Simulation summary

Calculations on BaSrZr2O6 (I-42m) with DFT (LDA) (remark: doubtful) yield a hole mass (harmonic mean over directions) of 2.461 m_e.
With DFT-PBEsol, we obtain for rhombohedral NaLiTaNbO6 (#146) a hole mass (harmonic mean over directions) of 2.314 m_e.
Calculations on elpasolite Cs2LiYCl6 (#225) (+1% uniaxial strain along [110]) with GLLB-SC (remark: doubtful) yield a hole mass (harmonic mean over directions) of 1.886 m_e.
Calculations on BaCaTi2O6 (P4/mmm) (+0.5% uniaxial strain along [110]) with DFT (r2SCAN) (remark: doubtful) yield a hole mass (harmonic mean over directions) of 1.216 m_e.
With PBE+D3(BJ), we obtain for monoclinic HfSnCl8 (#3) (remark: doubtful) a hole mass (harmonic mean over directions) of 2.521 m_e.
With DFT-PBEsol, we obtain for orthorhombic ZnGeCSe (#24) (+4.5% biaxial strain in the (100) plane) (remark: doubtful: the gap is so narrow that the bands may be inverted) a hole mass (harmonic mean over directions) of 0.157 m_e.
With DFT-PBE, we obtain for tetragonal MnO2 (#102) (at 8 GPa) a hole mass (harmonic mean over directions) of 1.975 m_e and a largest spin moment on one atom of 2.170 μB. Experimentally, MnO2 (P42/mnm) at ambient pressure has an ordered moment of 2.34 μB (for Mn).
With DFT-PBE, we obtain for cubic CaF2 (-1% biaxial strain in the (001) plane) a hole mass (harmonic mean over directions) of 1.996 m_e, an energy relative to the unstrained cell of 2.091 meV/atom and a mean in-plane stress, positive in tension of -1.766 GPa.
With DFT (LDA), we obtain for PbHgTe2 (R3m) a hole mass (harmonic mean over directions) of 0.397 m_e.
With DFT (r2SCAN), we obtain for YGa2N3 (C2/c) (on the lattice of YSc2N3) a hole mass (harmonic mean over directions) of 0.790 m_e.
With DFT-PBEsol, we obtain for tetragonal CsLiPb2Cl6 (#123) a hole mass (harmonic mean over directions) of 0.223 m_e.
With WC, we obtain for a sheet of PdS2 (remark: doubtful) a hole mass (harmonic mean over directions) of 2.515 m_e.
Calculations on monoclinic PdPtBr4 (#7) with GLLB-SC (remark: doubtful) yield a hole mass (harmonic mean over directions) of 1.023 m_e.
With DFT-PBEsol, we obtain for a sheet of Zr3Cl4F2 (+0.75% uniaxial strain in its plane, at right angles to a shortest lattice vector) a hole mass (harmonic mean over directions) of 0.499 m_e, an energy relative to the unstrained cell of 0.366 meV/atom and a uniaxial stress, positive in tension of 0.673 N/m.
With DFT-PBE, we obtain for anatase-type ZrO2 (-2% biaxial strain in the (110) plane) (remark: doubtful) a hole mass (harmonic mean over directions) of 1.758 m_e.
With DFT-PBEsol, we obtain for monoclinic In2GaAl2Sb5 (#8) (-4.5% biaxial strain in the (001) plane, other dimensions held) a hole mass (harmonic mean over directions) of 0.131 m_e, an energy relative to the unstrained cell of 52.71 meV/atom and a mean in-plane stress, positive in tension of -6.388 GPa.